Computed values

Q: What does r²SCAN give for VMoCo8 [P4/m] (remark: doubtful)?
A: The volume is 11.5 Å^3/atom.

Task: estimate the SCAN+rVV10 result for ZrB12 [Fm-3m, No. 225].
Answer: volume 7.7 Å^3/atom
In experiments on it, the volume is 7.81 Å³/atom (140 K, diffraction).